Computed values

[r²SCAN+U+rVV10] monoclinic CsCaMnCl5 in C2/c, No. 15: mean atoms-in-molecules (AIM) charge on Cs = 0.88 e, mean atoms-in-molecules (AIM) charge on Ca = 1.61 e, mean atoms-in-molecules (AIM) charge on Mn = 1.42 e, mean atoms-in-molecules (AIM) charge on Cl = -0.78 e
[r²SCAN+rVV10] hexagonal Y3Zr2Sb3 in P63/mcm, No. 193: plasma frequency = 2.94 eV, v_F,rms = 4.25 ×10⁵ m/s, ρλ = 25.7 ×10⁻¹⁶ Ω m², ω_p,min = 2.64 eV, maximum plasma energy ħω_p = 3.47 eV, ρλ along the most favorable axis = 20.2 ×10⁻¹⁶ Ω m²
[r²SCAN+U] cubic Rb2CoF6 in Fm-3m, No. 225: VBM offset between the two spin channels = 0.43 eV, opposite-spin conduction band edge above the CBM = 0.40 eV
[DFT (r2SCAN)] monoclinic K2UZrS4 in P2/m, No. 10: V/N = 24.6 A^3/atom
[DFT (r2SCAN)] rhombohedral Na6Nb8O15(PO4)5 in R32, No. 155: V/N = 12.8 A^3/atom; vs measured: volume 12.78 Å³/atom (diffraction)
[DFT (r2SCAN)] monoclinic Ba3CuPu2O9 in C2/m, No. 12: shortest Cu–O bond length = 1.99 Å, shortest Pu–O bond length = 2.03 Å, shortest Ba–O bond length = 2.77 Å
[DFT (r2SCAN)] orthorhombic MgRhGe in Pnma, No. 62: shortest Rh–Ge bond length = 2.44 Å, shortest Mg–Ge bond length = 2.81 Å
[DFT (r2SCAN)] Ta8W2Ru in C2/m: unscreened Drude ħω_p = 5.11 eV, minimum unscreened plasma energy over polarizations = 4.81 eV, lowest plasmon energy = 23.38 eV, plasmonic quality factor −ε_1/ε_2 at 633 nm = 0.08, percentage of solar radiation absorbed by an opaque slab = 36 %, light transmittance τ_v of a 10 nm layer = 17 %
[DFT (r2SCAN)] BaCuGa in P213: wavelength at the reflectance minimum = 400 nm, R_min at the reflectivity dip = 43 %
[DFT (r2SCAN)] monoclinic CePa2Pu3P6 in C2/m, No. 12: V/N = 23.3 A^3/atom
[DFT (r2SCAN)] V2Mo3Cr2 in C2/m (remark: metallic, and in good metals electrons carry most of the heat): Pugh's ductility index (B/G) = 1.57, v_l = 6.22 km s⁻¹, shear sound velocity = 3.65 km s⁻¹, average sound speed v_avg = 4.05 km s⁻¹, Θ_D = 498 K, minimum lattice thermal conductivity = 1.3 W/mK
[DFT (r2SCAN)] orthorhombic CuSbS in Pmn21, No. 31: shortest Cu–S bond length = 2.41 Å, shortest Sb–S bond length = 2.48 Å
[DFT (r2SCAN)] monoclinic Rh4PdPt8 in C2/m, No. 12: Fermi-level density of states = 1.30 per eV per atom
[r²SCAN+U] monoclinic BiCoSnO5 in C2/c, No. 15: electron effective mass m_e* along the b direction = 4.5 mₑ, electron effective mass along a direction 15° from [001] = 9.2 mₑ, effective electron mass at 15° to the a* axis = 48 mₑ
[hybrid DFT (HSE06)] Na2UI6 in R-3: calculated min. direct gap = 2.66 eV
[DFT (r2SCAN)] trigonal ordered Ta1.5Nb0.5GaC in P3m1, No. 156: DOS at E_F with SOC = 0.40 per eV per atom